Within r2SCAN, Ba2OsBiO6 (barium osmium bismuth oxide) (space group R-3) (-1.5% uniaxial deformation along [1-100]) (remark: not the ground state; doubtful: the cells may differ in a second way, such as a distortion that only some of them made, so their differences needn't come from the stated change) is found to have an energy relative to the unstrained cell of 0.084 meV/atom and a uniaxial stress, positive in tension of -0.439 GPa. Rb2K2SrCa3Sb4 (space group Fmm2) was studied in PET-OMat-S (machine-learned potential), where its volume equals 41.9 Å³ per atom. Within r2SCAN+D3(BJ), 3R-moly disulfide ((0001) in-plane biaxial strain of -0.8%) is found to have a volume of 17.6 Å³ per atom. When unstrained MoS2 (R3m) is measured, the volume is 17.73 Å³/atom (diffraction). Within r2SCAN+D3(BJ), HfV2MoO6 (hafnium vanadium molybdenum oxide) (space group R3) (remark: doubtful) is found to have a net moment of 0.20 μB per atom.